DFT results

Task: estimate the LDA+U result for Cd₂EuSb₂ in P3̄m1 (at 6 GPa).
Answer: maximum local spin moment 6.753 μB

Task: estimate the HSE03 result for SrCaRu2O6 in P4/mmm (remark: doubtful).
Answer: maximum local spin moment 1.105 μB

Q: What does DFT-LDA give for CrAgCs₂Cl₆ in P3̄m1 (+1% uniaxial strain along [11-20])?
A: The maximum local spin moment is 3.054 μB, the energy relative to the unstrained structure is 0.267 meV/atom and the uniaxial stress σ (positive in tension) is 0.328 GPa.

Q: What does r2SCAN meta-GGA give for Al₇CoBi₄O₁₈ in P2?
A: The maximum local spin moment is 0.000 μB.

Task: estimate the HSEsol result for Li2VO3 in Cc.
Answer: maximum local spin moment 0.817 μB

Q: What does r2SCAN meta-GGA give for ScMnAl2O6 in Pc?
A: The maximum local spin moment is 3.760 μB.

Q: What does DFT-LDA give for SnVS₄ in P3m1 (-1% biaxial strain in the (0001) plane)?
A: The maximum local spin moment is 0.978 μB.

Q: What does LDA+U give for VHf₃S₈ in P3̄m1 (-2% biaxial strain in the (0001) plane)?
A: The maximum local spin moment is 1.636 μB.

Task: estimate the r2SCAN meta-GGA result for Fe₅La₃GeO₁₄ in P3.
Answer: maximum local spin moment 4.030 μB

Task: estimate the PBE+U result for NiAgNaO₂ in Cmc2₁.
Answer: maximum local spin moment 0.000 μB

Measurements on CrLiO2 (R-3m) find an ordered moment of 2.68 μB (for Cr, neutron diffraction).
Task: estimate the DFT (PBE) result for layered CrLiO₂ (remark: not the ground state).
Answer: maximum local spin moment 2.734 μB

Task: estimate the PBE+U result for V₈ZnCu₃O₁₆ in C2.
Answer: maximum local spin moment 1.850 μB